DFT results

Compound & Space group & System & Method & Volume [Å³ per atom] & measured \\
\hline
rock-salt InP & Fm-3m & +0.8% uniaxial strain along [110] & DFT (LDA) & 20.3 & unstrained InP (F-43m): volume 25.27 Å³/atom (diffraction) \\